Computed values

When rhombohedral Sn₁₄Te₁₃S in R-3, no. 148 is calculated with HSEsol, the calculated band-gap energy is 0.00 eV.
When triclinic Hf₄Zr₃SbO₁₆ in P1, no. 1 is calculated with r2SCAN, the calculated band-gap energy is 1.82 eV.
When monoclinic WSb₂O₆ in P2₁/c, no. 14 is calculated with HSE06, the calculated band-gap energy is 2.83 eV. In the lab, WSb2O6 (P-1) shows a band gap of 2.42 eV (nanostructure, UV-vis absorption edge of a suspension).
When rhombohedral KSrY(BO₃)₂ in R3m, no. 160 is calculated with HSE06, the calculated band-gap energy is 5.38 eV.
When orthorhombic Rb₂BeZnP₂ in Pmma, no. 51 is calculated with HSE06, the calculated band-gap energy is 1.29 eV.
When Zn32S31 in P-43m is calculated with HSE06, the calculated band-gap energy is 3.20 eV.
When tetragonal Zn₂SiS₄ in I-4, no. 82 is calculated with DD-RSH-CAM with spin-orbit coupling, the calculated band-gap energy is 4.45 eV.
When Pb3WN4 in R3m is calculated with HSE06, the calculated band-gap energy is 2.83 eV.
When Li2Ni23O24 in P2/m is calculated with r2SCAN, the calculated band-gap energy is 2.18 eV.
When hexagonal CaWN₂ in P6₃/mmc, no. 194 is calculated with QSGW, the calculated band-gap energy is 0.81 eV.
We ran DD-r2SCANH with spin-orbit coupling on monoclinic InAlF₄ in C2/c, no. 15 and found that its calculated band-gap energy is 4.28 eV.
When BaAgZrSbO6 in P4/nmm is calculated with r2SCAN, the calculated band-gap energy is 3.21 eV.
We ran HSE06 on orthorhombic SrLaSbS₄ in Pnma, no. 62 and found that its calculated band-gap energy is 2.04 eV.
We ran HSE06 on PbLa2O4 in Fd-3m and found that its calculated band-gap energy is 3.81 eV.
We ran r2SCAN on hexagonal Ti₆C₄Sb₃ in P-6m2, no. 187 and found that its calculated band-gap energy is 0.00 eV.
When tetragonal Hf₂(BO₄)(AsO₄) in I-4, no. 82 is calculated with HSE06, the calculated band-gap energy is 5.16 eV.